N (P-1), at 3 GPa; r²SCAN-L; mean electron mass 1.18 m_e
Ag3P11 (Cm), -3% biaxial strain in the (001) plane; PBEsol; volume 19.2 Å³/atom; vs observed: unstrained Ag3P11 (Cm): volume = 20.31 Å³/atom (diffraction)
BiSb3SeTe5, two-dimensional structure, +4% uniaxial strain in its plane, at right angles to a shortest lattice vector; LDA; calculated band gap 0.49 eV
SrCuH4 (I4/mcm); HSE06; calculated band gap 0.00 eV